diffusion of Au along the Σ9 (221)[1-10] symmetric tilt grain boundary of fcc Cu by RPBE (remark: the same calculation in r2SCAN missed its lab check) -> segregation energy from its most stable site in bulk Cu (negative if bound) -0.17 eV
SiI<sub>2</sub>OCH(CH<sub>3</sub>)<sub>2</sub>* → CH<sub>3</sub>CH(CH<sub>3</sub>)O* + SiI<sub>2</sub>* on the Si-terminated C49-TiSi<sub>2</sub>(021) surface (a < c < b) by harmonic transition-state theory on r2SCAN+rVV10//rev-vdW-DF2 (remark: the same calculation in rev-vdW-DF2 missed its lab check on barriers) -> log10 of the forward rate constant in s⁻¹ (200 °C) 8.5, log10 of the forward rate constant in s⁻¹ (300 °C) 9.2, log10 of the forward rate constant in s⁻¹ (400 °C) 9.7
amorphous Al<sub>2</sub>O<sub>3</sub> surface with an OH density of 7.2 nm⁻², reaction MoCl5 → MoCl4* + Cl* at a full inhibitor layer of acetic acid (bound by AcOH + OH* → C2H3O2* + H2O; 5.4 per nm²), less one molecule per cell,, 1.11 nm² cell by HSE06-D3(BJ)//r2SCAN+rVV10 (remark: not checked against measurements; one patch of a glass that a learned potential made; the reference layer relaxed to a lower form; the slab has a lower form) -> reaction energy (from the separated reactants to the adsorbed products) 1.14 eV
cluster of 3 Mo atoms on Si(111) with each top Si atom bonded to one CH<sub>3</sub>, lowest form found, unreacted with the surface by GGA-PBEsol (remark: the same calculation in r2SCAN+rVV10 missed its lab check; rests on an intact structure that is metastable against reacting with the surface) -> energy per atom relative to the bulk metal 4.29 eV, binding energy per atom against free atoms (positive if bound) 2.83 eV
thermal ALD of Mo on Mo(110) using MoO<sub>2</sub>F<sub>2</sub> and Al(CH<sub>3</sub>)<sub>3</sub>, doses: 10 Pa for 2 s then 100 Pa for 10 s, with 5 s purges by a mean-field microkinetic model on optB88-vdW//rev-vdW-DF2 (worse than guessing on published processes) (remark: this model missed its lab check; saturation is unsure, as dense layers rebuild the surface; no growth of Mo, with solid Al2O3 favoured; that may be false, as this functional puts deposition too far uphill; not yet steady) -> net Mo growth per cycle (300 °C) 0.0079 atoms/nm²
amorphous SiO2 with 4.1 OH per nm², reaction CF3C2H4SH → C3H4F3S* + H* (by S-H scission, opening one of the surface's Si-O bonds), 1.45 nm² cell, gas at 10 Pa by transition-state theory on rev-vdW-DF2//r2SCAN+rVV10 (remark: this method missed its lab check on sticking probabilities; a lower path may exist; one patch of a glass that a learned potential made; the product can fall back, so it assumes a further step that takes 1 s; the slab has a lower form; with estimated vibrations) -> log10 of the net rate per site in s⁻¹, ignoring competing reactions (150 °C) -11.7, log10 of the net rate per site in s⁻¹, ignoring competing reactions (250 °C) -12.1, log10 of the net rate per site in s⁻¹, ignoring competing reactions (350 °C) -12.5, log10 of the net rate per site in s⁻¹, ignoring competing reactions (450 °C) -12.7
amorphous mixed oxide of indium, gallium and zinc in the atomic proportions 2:2:1, O atom (bonded to 3 In and 1 Zn; 3.82 Å from the defect) at interstitial H (charge -1; as a hydroxyl; nearest metals Ga at 2.4 Å, Zn at 2.6 Å, Zn at 2.6 Å, In at 2.8 Å and Ga at 2.9 Å) by r2SCAN meta-GGA (remark: not checked against measurements; a learned potential made the glass; it may ionize in a larger cell; metals trap two of the electrons, and in HSE06 such forms are almost never as stable as charge +1; without the cell's charged background, about 0.2 eV higher per unit of positive charge; with the core hole its sign may differ) -> initial-state O 1s binding-energy shift (relative to its element's mean in the defect-free film) 0.30 eV, initial-state O 1s binding-energy shift (relative to the same atom without the defect) 0.16 eV
La1 Ni1 Sn1 (space group Pnma), axes b < c < a by r2SCAN meta-GGA -> lattice constant a 7.855 Å, lattice constant b 4.742 Å, lattice constant c 7.230 Å; vs observed: c = 7.552 Å (polycrystal, Debye-Scherrer X-ray diffraction, on the paper's own axes)
amorphous mixed oxide of indium, gallium and zinc in the atomic proportions 1:3:2, O atom (of those within 4 Å) whose 1s level changes most at an O vacancy holding one H (charge +1) by r2SCAN ΔSCF (remark: not checked against measurements; a learned potential made the glass) -> scatter (1σ) of the core-level O 1s binding-energy shift (over 17 sites) 0.45 eV
gaseous TaF2 by PBE0-D3(BJ) (remark: a ground state's spin is unsure) -> dipole moment 0.01 D, HOMO energy -6.04 eV, calculated HOMO-LUMO gap 3.34 eV, zero-point energy 8.2 kJ/mol, standard entropy at 298 K 293 J/(mol K), harmonic wavenumber of the strongest infrared band 648 cm-1
Hf1 N1 (space group Fm-3m), Al<sub>N</sub> by r2SCAN meta-GGA -> Bader charge of Al -0.72 e, magnetic moment of Al 0.0 μB, relaxation volume 14.9 Å³, shortest Al-Hf distance 2.41 Å
gas-phase formation of MoClF5 and AlCl2F from MoF6 and AlCl3 via ligand exchange by ωB97X-D3(BJ) -> transition-state entropy at 298 K and 1 bar (relative to the separated reactants, singlet path, step 2 of 2) -154.6 J/(mol K), zero-point contribution to the transition-state enthalpy (relative to the separated reactants, singlet path, step 2 of 2) 3.7 kJ/mol